Compound, Space group, Method, Result, experiment
Au2Ga4Sc3, C2/m, r²SCAN, 400–700 nm absorption cross section per volume of a sphere in water in the small-particle limit 14 μm²/μm³; 700–1350 nm absorption cross section per volume of a sphere in water in the small-particle limit 4.4 μm²/μm³, -
Ga2NiY, Cmcm, r²SCAN, volume 17.1 Å³/atom, volume 17.18 Å³/atom (diffraction)